First-principles data

Within DFT (LDA), Cu2NiCo (space group P3m1, No. 156) (-3% (0001) biaxial strain, out-of-plane dimension fixed) is found to have a magnetization M of 0.53 μ_B/atom.
BAlNSb (space group R3m) (at 4 GPa) was studied in DFT-PBEsol, where its mean density of states in a window of roughly ±0.2 eV centred on EF equals 0.184 states/eV per atom.
Te3Cl2 (space group P21/c, No. 14) was studied in GLLB-SC (remark: doubtful), where its electron effective mass m* equals 1.25 m0.
SnCuAg2 (space group P-6m2, No. 187) (at 12 GPa) was studied in DFT-r2SCAN, where its lattice parameter a equals 2.936 Å, its unit cell dimension c equals 17.45 Å, its ρ equals 10.14 g/cm^3, its average nearest-neighbor distance equals 2.707 Å, its smallest first-neighbour distance of silver equals 2.609 Å and its maximum first-shell bond length around silver equals 2.972 Å.
GaPdLiF6 (space group P-31c, No. 163) was studied in MS2, where its mean density of states in a window of roughly ±0.4 eV centred on EF equals 0.560 states/eV per atom.
Within MACE-MPA-0 (machine-learned potential), Ti3HfSi2Ge2 (space group Pm, No. 6) (at 3 GPa) is found to have a cell volume per atom of 15.7 Å3/atom.
Within PBEsol+D3(BJ)-ATM, ScSbSe3 (space group Pnma, No. 62) is found to have an electron effective mass m* of 0.33 m0.
Within DFT-PBEsol, Ti2ZrBa3O9 (space group P4/mmm, No. 123) ((001) in-plane biaxial strain of +0.5%) is found to have a cell volume per atom of 13.4 Å3/atom.
AlSrLi3Te4 (space group P-43m, No. 215) ((001) in-plane biaxial strain of +2%) was studied in HSEsol, where its calculated Eg^dir equals 2.001 eV.
Within DFT-r2SCAN, Mg5S4Se (space group Cm, No. 8) is found to have an electron effective mass m* of 0.26 m0.
Al5Cu2NiRh2 (space group C2/m, No. 12) was studied in RPBE, where its mean density of states in a window of roughly ±0.2 eV centred on EF equals 0.332 states/eV per atom.
Within DFT-PBEsol, BaNi2As2O8 (space group R-3) (on the lattice of BaNi2P2O8) is found to have a reciprocal of the direction-averaged inverse hole effective mass of 5.107 m0 and a highest spin moment of any atom of 1.507 μB. In the lab, unstrained BaNi2As2O8 (R-3) shows an ordered moment of 2 μB (for Ni, 4.2 K, neutron diffraction).
A sheet of Pt3TeSSe4 was studied in DFT-PBE (remark: doubtful), where its electron affinity χ equals 4.61 eV.
Mn6SSe4Te (space group P3m1, No. 156) was studied in DFT-PBEsol (remark: doubtful), where its formation energy equals -0.14 eV per atom.
Within DFT-PBEsol, La2YScO6 (space group Amm2) (at 10 GPa) (remark: doubtful) is found to have an electron effective mass m* of 0.97 m0.
Within DFT-PBE, antiperovskite GaCr3N ((001) in-plane biaxial strain of -1.2%) is found to have a mean density of states in a window of roughly ±0.2 eV centred on EF of 1.018 states/eV per atom, an energy difference ΔE with respect to the unstrained lattice of 5.760 meV atom⁻¹ and an average in-plane normal stress (+ tensile, − compressive) of -6.896 GPa.